Calculated properties

Tb2Fe2In [C2/c]; GGA-PBE; a-axis lattice constant 9.752 Å; unit cell dimension b 5.565 Å; cell length c 7.919 Å; lattice angle β of the conventional cell 104.7 °
monoclinic MoW3S2Se6 [Pm], -1.5% strain applied along the [010] axis; PBE+D3(BJ); a-axis lattice constant 5.637 Å; unit cell dimension b 3.200 Å; cell length c 12.68 Å; ρ_calc 8.604 g/cm3; mean NN distance 2.465 Å; shortest W–neighbor distance in the first coordination shell 2.400 Å
VS2, two-dimensional crystal; GGA-PBEsol; a-axis lattice constant 3.123 Å; mean NN distance 2.334 Å; distance between the outermost atomic planes 2.965 Å; shortest S–neighbor distance in the first coordination shell 2.334 Å; longest S bond length in the first coordination shell 2.334 Å
hexagonal Li6CS [P-6m2]; r²SCAN; a-axis lattice constant 3.956 Å; ρ_calc 1.471 g/cm3; mean NN distance 2.147 Å
orthorhombic Fe4RbCsAs4 [Cmmm]; GGA-PBE; a-axis lattice constant 5.310 Å; unit cell dimension b 15.27 Å; cell length c 5.310 Å; ρ_calc 5.720 g/cm3; mean NN distance 2.592 Å; shortest Cs–neighbor distance in the first coordination shell 3.588 Å
NbSSe, sheet; LDA; a-axis lattice constant 3.336 Å; mean NN distance 2.481 Å; distance between the outermost atomic planes 3.199 Å
orthorhombic PtRu11 [Pmm2], +0.75% strain applied along the [100] axis; r²SCAN; a-axis lattice constant 2.729 Å; unit cell dimension b 12.84 Å; cell length c 4.686 Å; ρ_calc 13.22 g/cm3; mean NN distance 2.626 Å; shortest Pt–neighbor distance in the first coordination shell 2.686 Å
δ-MoN [P63mc], biaxially strained by +2.25% in the (0001) plane; LDA; a-axis lattice constant 5.779 Å; cell length c 5.509 Å; ρ_calc 9.166 g/cm3; mean NN distance 2.130 Å; shortest N–neighbor distance in the first coordination shell 2.118 Å; longest N bond length in the first coordination shell 2.204 Å [measured: unstrained MoN (hexagonal): density = 9.18 g/cm³ (theoretical density); unstrained MoN (hexagonal, P63mc): a = 5.725, c = 5.608 Å (superstructure cell with doubled axes)]
tetragonal Cu2BaPBr [I4mm]; GGA-PBE; a-axis lattice constant 4.146 Å; cell length c 14.45 Å; ρ_calc 5.016 g/cm3; mean NN distance 2.705 Å; shortest P–neighbor distance in the first coordination shell 2.233 Å; longest P bond length in the first coordination shell 2.233 Å
AlBN2, two-dimensional crystal; GGA-PBEsol; a-axis lattice constant 2.761 Å; unit cell dimension b 4.982 Å; mean NN distance 1.535 Å; distance between the outermost atomic planes 0.000 Å
orthorhombic CaCO3 [Ama2], biaxially strained by +1% in the (001) plane; GGA-PBE; a-axis lattice constant 8.612 Å; unit cell dimension b 6.613 Å; cell length c 4.551 Å; ρ_calc 2.565 g/cm3; mean NN distance 1.512 Å; shortest Ca–neighbor distance in the first coordination shell 2.367 Å [measured: CaCO3 (Ama2): a = 8.472, b = 7.157, c = 4.127 Å (293 K, diffraction, on the paper's own axes); unstrained CaCO3 (R-3c): density = 2.7102 g/cm³ (293 K, given as specific gravity)]
monoclinic Co4B3 [C2/c], -0.5% strain applied along the [100] axis; GGA-PBEsol; a-axis lattice constant 6.210 Å; unit cell dimension b 4.855 Å; cell length c 7.573 Å; ρ_calc 7.935 g/cm3; mean NN distance 1.946 Å; shortest Co–neighbor distance in the first coordination shell 1.979 Å
C15 Al2Ca, external pressure of 0.5 GPa; GGA-PBEsol; a-axis lattice constant 7.927 Å; ρ_calc 2.508 g/cm3; mean NN distance 2.964 Å; shortest Al–neighbor distance in the first coordination shell 2.803 Å; longest Al bond length in the first coordination shell 2.803 Å; ΔV/V -0.822 % [measured: Al2Ca (C15 Laves, Fd-3m) at ambient pressure: a = 8.02 Å; Al2Ca (Fd-3m) at ambient pressure: density = 2.405 g/cm³ (X-ray density)]
rhombohedral CsIF2 [R-3m]; GGA-PBEsol; a-axis lattice constant 5.987 Å; cell length c 10.18 Å; ρ_calc 4.693 g/cm3; mean NN distance 2.325 Å
Au4Pb2P3Sb [Cm], +1% uniaxial strain along [100]; GGA-PBEsol; a-axis lattice constant 11.73 Å; unit cell dimension b 3.366 Å; cell length c 11.59 Å; ρ_calc 10.30 g/cm3; mean NN distance 2.436 Å; shortest Au–neighbor distance in the first coordination shell 2.290 Å
rhombohedral Sn2GaHgO6 [R3], biaxially strained by +1% in the (0001) plane; GGA-PBEsol; a-axis lattice constant 5.572 Å; cell length c 13.97 Å; ρ_calc 8.005 g/cm3; mean NN distance 2.085 Å; shortest O–neighbor distance in the first coordination shell 2.001 Å; longest O bond length in the first coordination shell 2.265 Å